Calculated properties

Task: estimate the DFT-r2SCAN result for AlV5 [Cmmm] (at 15 GPa) (remark: without LO-TO splitting).
Answer: ω_max(Γ) 437 cm^-1

Experimentally, RbBrF6 (R-3) has a highest zone-centre phonon of 564 cm⁻¹ (powder, Raman spectroscopy at room temperature).
Task: estimate the DFT-r2SCAN result for rubidium hexafluoridobromate(V) [R-3m] (remark: without LO-TO splitting).
Answer: ω_max(Γ) 563 cm^-1

Task: estimate the DFT (LDA) result for TiGe2 [P6222] (remark: without LO-TO splitting).
Answer: ω_max(Γ) 281 cm^-1

Task: estimate the DFT-r2SCAN result for Co3VTe4 [P-43m] (remark: without LO-TO splitting).
Answer: ω_max(Γ) 292 cm^-1